With PET-OMat-S (machine-learned potential), we obtain for MgV2O5 (Cmcm) (-2.4% strain applied along the [001] axis) an atomic volume of 13 Å^3/atom. Calculations on AuCoIn2 (P3m1) with DFT-PBEsol yield a mass density of 10.84 g/cm^3, an average distance from each atom to its closest neighbor of 2.680 Å, a unit-cell parameter a of 3.147 Å, a unit cell dimension c of 8.677 Å and a mean distance between the cobalt site and the 6 closest atoms of 2.612 Å. With r2SCAN+D3(BJ), we obtain for C28H22O2S4 (P21/c) (external pressure of 2 GPa) a computed band-gap energy of 1.1 eV. Calculations on UAsS (I4/mmm) with DFT-r2SCAN yield an atomic volume of 21 Å^3/atom. Measurements on UAsS (P4/nmm) find a volume of 20.18 Å³/atom (diffraction). With WC, we obtain for CoP2O6 (P-31m) (remark: not the ground state) a maximum site-projected spin moment of 2.560 μ_B. With DFT (LDA), we obtain for Na2BeGeSb2 (P3m1) an electron band mass of 0.27 m0. With DFT-PBEsol, we obtain for MnFe2PtNi2 (P4mm) (ε_biax = +1% in the (001) plane) (remark: doubtful) an atomic volume of 12 Å^3/atom. Calculations on SiBr4 (I-43m) with HSE06+D3 yield a computed band-gap energy of 5.6 eV.